C3H3BrO2 (No. 36), at 2 GPa | rVV10 | volume: 10.6 Å³ per atom [lab value: C3H3BrO2 (Cmc21) at ambient pressure: volume 12.60 Å³/atom (291 K, diffraction)]
Zn6BeTe7 (No. 146) | PET-OMAD-S (machine-learned potential) | elastic constant C44: 22.08 GPa | Poisson's ratio (Hill average): 0.284 | longitudinal speed of sound in a polycrystal: 3.840 km/s | transverse speed of sound in a polycrystal: 2.111 km/s | elastic Debye temperature: 233.3 K